Calculated properties

tetragonal silver manganese fluoride (AgMnF3) (I4/mcm, No. 140) by r2SCAN+U -> energy of formation -2.2 eV/atom
monoclinic potassium magnesium cadmium bromide (K2MgCdBr6) (P2_1/m, No. 11) by DD-RSH-CAM with spin-orbit coupling -> computed excess of the least direct gap over the band gap by DD-RSH-CAM 0.00 eV
tetragonal VCoGa8 intermetallic (P4/mmm, No. 123) by r2SCAN -> energy of formation 0.0 eV/atom
tetragonal barium strontium tantalum oxide (Ba4Sr2Ta2O11) (I4/m, No. 87) by HSE06 -> computed least direct gap 3.49 eV, density 6.63 g/cm³, energy above competing phases 58 meV/atom
tetragonal AlSb2O6 (P4_2/mnm, No. 136) by r2SCAN -> net moment 0.0 μB/atom
α-WB (I41/amd) by PBE -> volume 10 Å³/atom; vs measured: volume 10.27 Å³/atom (diffraction)
tetragonal cesium cobalt chloride (Cs3CoCl5) (I4/mcm, No. 140) by r2SCAN+U+rVV10 (remark: the magnetic order is undecided) -> largest atomic moment 2.57 μB, magnetisation 0.12 T, lead of parallel spins over the best other order 0.0 meV per magnetic atom; vs measured: ordered moment 3.2 μB (tetragonal, for Co, neutron diffraction)
cubic ScNbRu2 intermetallic (Fm-3m, No. 225) by PBE -> energy of formation -0.5 eV/atom
tetragonal titanium iron nickel antimonide (Ti2FeNiSb2) (P-4m2, No. 115) by r2SCAN -> energy of formation -0.6 eV/atom
hexagonal calcium nickel oxide (CaNiO3) (P6_3/mmc, No. 194) by r2SCAN -> density 4.47 g/cm³, energy above competing phases 52 meV/atom, cohesive energy 4.90 eV/atom
cubic Li3MgHg4 intermetallic (Im-3m, No. 229) by r2SCAN -> density 9.43 g/cm³, energy above competing phases -2 meV/atom, cohesive energy 1.38 eV/atom, states at Fermi level 0.27 per eV per atom
orthorhombic aluminum chromium oxide (Al3CrO6) (Cmc2_1, No. 36) by r2SCAN+U -> largest atomic moment 2.37 μB, magnetisation 0.00 T, lead of parallel spins over the best other order -24 meV per magnetic atom
monoclinic magnesium cobalt oxide (MgCoO2) (P2_1/m, No. 11) by PBEsol+DMFT at 600 K, paramagnetic -> largest instantaneous local moment along one axis by DMFT 2.90 μB, paramagnet's largest lasting local moment along one axis by DMFT 2.9 μB, gap of the paramagnet by DMFT 4.0 eV
Ba5Fe11O20(BO3) (P1) by r2SCAN -> volume 15 Å³/atom
Ba3NiO4 (R-3c) by r2SCAN+U -> volume 18 Å³/atom
FeMo2O4 (I41/amd) by HSE06 -> band gap by HSE06 2.39 eV
triclinic TcAsP3 (P-1, No. 2) by HSE06 -> computed band gap 1.1 eV
orthorhombic actinium germanide (AcGe) (Cmcm, No. 63), element: F by r2SCAN -> mean binding energy of F in the voids 5.90 eV per atom, swelling on filling with F 4.6 %, F atoms taken up per formula unit 0.5, energy above rivals once filled with F -3 meV per atom
tetragonal Ni8B4H3 (P-42m, No. 111) by a learned potential, which relaxed it where DFT didn't -> volume, as a learned potential alone relaxes it 7.35 Å³ per atom, formation energy, as a learned potential alone relaxes it -0.139 eV per atom, energy above rivals, as a learned potential alone relaxes it 93 meV per atom
monoclinic silver scandium hafnium oxide (AgScHf2O6) (C2/m, No. 12) by r2SCAN -> energy of formation -3.1 eV/atom
monoclinic chromium vanadium fluoride (CrVF5) (C2/c, No. 15) by PBE -> density 3.27 g/cm³, energy above competing phases 69 meV/atom, cohesive energy 4.77 eV/atom, states at Fermi level 0.81 per eV per atom
tetragonal scandium zirconium nitride (ScZrN2) (I4_1/amd, No. 141) by derived from r2SCAN and from the RPA on formation and cohesion (on PBE's orbitals) -> correction by the RPA to the formation energy 0.13 eV per atom
orthorhombic lanthanum yttrium telluride (LaYTe3) (Cmcm, No. 63) by BEEF-vdW -> energy of formation -1.5 eV/atom
orthorhombic chromium titanium oxide (CrTiO4) (Cmmm, No. 65) by r2SCAN -> volume 10 Å³/atom